formula & symmetry & case & theory & remark & result & measured \\
\hline
YN & P-6m2 & - & PET-OMAD-S (machine-learned potential) & - & energy relative to the rocksalt structure 474.2 meV/atom & - \\
CoNiSi2 & P21 & -3% uniaxial strain along [100], other dimensions held & PBEsol & - & mean distance to the nearest neighbour 2.290 Å; shortest distance from Ni to its first shell of neighbours 2.294 Å; longest distance from Ni to its first shell of neighbours 2.723 Å & - \\
HfSiO4 & Cmmm & +2.4% biaxial strain in the (100) plane & PET-MAD-S 1.6 (machine-learned potential) & - & energy relative to the unstrained cell 17.89 meV/atom; mean in-plane stress, positive in tension 11.42 GPa & - \\
ordered Hg0.5Cd0.5S0.5Se0.5 & Pmm2 & - & revPBE & - & volume 29.4 Å³/atom & - \\
lonsdaleite-type Sn & - & - & SevenNet-l3i5 (machine-learned potential) & - & volume 36.6 Å³/atom & Sn (I41/amd): volume = 27.06 Å³/atom (298 K, diffraction) \\
LiNbO3-type MgSiO3 & - & -2.4% uniaxial strain along [1-100] & revPBE & - & volume 8.7 Å³/atom & unstrained MgSiO3 (Pbca): volume = 10.39 Å³/atom (diffraction) \\
BaPbTi2O6 & P4mm & - & r2SCAN+rVV10 & doubtful: it relaxed to a cell whose proportions differ from the given one's by over 8% & calculated band gap 1.92 eV & - \\
NiAg3 & Pnnm & on the lattice of PdAg3 & PBE & doubtful & density of states within about 0.2 eV of the Fermi level 0.654 states/eV per atom & - \\
LiAg7 & Fm-3m & - & PBE & - & density of states within about 0.2 eV of the Fermi level 0.282 states/eV per atom; shear modulus (Hill average) 28.12 GPa; Young's modulus (Hill average) 75.50 GPa; elastic constant C11 98.74 GPa; elastic constant C12 70.41 GPa; elastic constant C44 44.39 GPa & - \\
cubic double perovskite Ba2ZnWO6 & - & - & PBEsol & - & mean electron effective mass 1.44 m_e & - \\
IrPtSi2 & Pmn21 & -2.25% uniaxial strain along [010], other dimensions held & r2SCAN & - & density of states within about 0.2 eV of the Fermi level 0.119 states/eV per atom & - \\
AlNbO4 & P-4m2 & at 6 GPa & mBJ & doubtful & mean electron effective mass 0.93 m_e & - \\
rhombohedral KO3I & R3m & - & PBEsol & - & volume 17.0 Å³/atom & KO3I (P1): volume = 17.78 Å³/atom (diffraction) \\
AgCuAs2S2 & Pmn21 & -1.5% uniaxial strain along [100] & PBE+D3 & - & volume 21.1 Å³/atom & - \\
SnSSe & Cm & -1% uniaxial strain along [010] & PBE+D3(BJ) & - & lattice constant a 24.62 Å; lattice constant b 3.716 Å; lattice constant c 6.512 Å; density 5.308 g/cm³; mean distance to the nearest neighbour 2.632 Å; shortest distance from Sn to its first shell of neighbours 2.595 Å & - \\
Sc2ZnSnO6 & P-6m2 & - & rigid-ion Morse (force field) & - & volume 12.3 Å³/atom & - \\
ferroelectric LiTaO3 & - & - & r2SCAN & - & calculated band gap 4.24 eV & band gap = 4.53 eV (powder, diffuse reflectance) \\
γ-P3N5 & - & - & LDA & - & volume 9.1 Å³/atom & volume = 9.25 Å³/atom (diffraction) \\
LiSbS2 & R-3m & - & PBE & - & shear modulus (Hill average) 28.01 GPa; Young's modulus (Hill average) 69.43 GPa; elastic constant C11 98.09 GPa; elastic constant C12 28.69 GPa; elastic constant C13 21.84 GPa & - \\
Cd2InFeO5 & P63/mmc & - & PBE+U & - & largest spin moment on one atom 4.320 μB & - \\
GaAl2P2Sb & Imm2 & - & WC & - & calculated smallest direct gap 0.671 eV & - \\
ordered In0.25Ga0.25Al0.5Sb & Pm & - & PET-OMat-S (machine-learned potential) & - & lowest optical phonon at the zone centre (negative if imaginary) 32.56 cm⁻¹ & - \\
ZrTa4C5 & R-3m & +1.5% biaxial strain in the (0001) plane & PBEsol & - & lattice constant a 3.215 Å; lattice constant c 38.41 Å; density 12.68 g/cm³; mean distance to the nearest neighbour 2.244 Å; shortest distance from C to its first shell of neighbours 2.232 Å; longest distance from C to its first shell of neighbours 2.315 Å & - \\
WTiSe2Te2 & P-6m2 & +0.5% biaxial strain in the (0001) plane & rev-vdW-DF2 & doubtful: the average over energy may be far from the value at the Fermi level itself, and can even change the other way & density of states within about 0.2 eV of the Fermi level 0.522 states/eV per atom & - \\